* Ag2S in P43212: DFT-r2SCAN volume per atom 20.1 A^3/atom [experiment: Ag2S (P21/c): volume 18.95 Å³/atom (diffraction)]
* Ag3Cu2NiSn2 in Pmm2, (001) biaxial strain, ε = -2.25%: DFT (LDA) volume per atom 15.3 A^3/atom
* Si in Ia-3, (001) biaxial strain, ε = +2%: SCC-DFTB (tight binding) volume per atom 19.1 A^3/atom [experiment: unstrained Si (Ia-3): volume 18.26 Å³/atom (diffraction)]
* ordered W0.875Mo0.125 in P-4m2, +1.6% uniaxial deformation along [001]: DFT-PBE volume per atom 16.5 A^3/atom
* ordered In0.75Al0.25N in Pm, (001) biaxial strain, ε = -3%: PET-OMAD-S (machine-learned potential) volume per atom 13.6 A^3/atom
* β-NiZn in Pm-3m: DFT-r2SCAN volume per atom 11.6 A^3/atom [experiment: volume 12.30 Å³/atom (diffraction)]
* Sn4Se3S in Pm-3m, +2.4% biaxial strain in the (111) plane: DFT-PBE volume per atom 27.7 A^3/atom
* Fe5Pt3Ni2 in P4/mmm, at 10 GPa: DFT-PBEsol volume per atom 11.9 A^3/atom
* LiNi in Pm-3m: SevenNet-0 (machine-learned potential) volume per atom 10.7 A^3/atom
* YSc2InN4 in R-3m: DFT-PBEsol volume per atom 12.3 A^3/atom
* TaMo2Cu2Al6 in Cm: DFT-PBE volume per atom 15.0 A^3/atom
* AlTaO4 in P-4m2, at 2.5 GPa: SevenNet-l3i5 (machine-learned potential) volume per atom 9.9 A^3/atom [experiment: AlTaO4 (C2/m) at ambient pressure: volume 11.73 Å³/atom (diffraction)]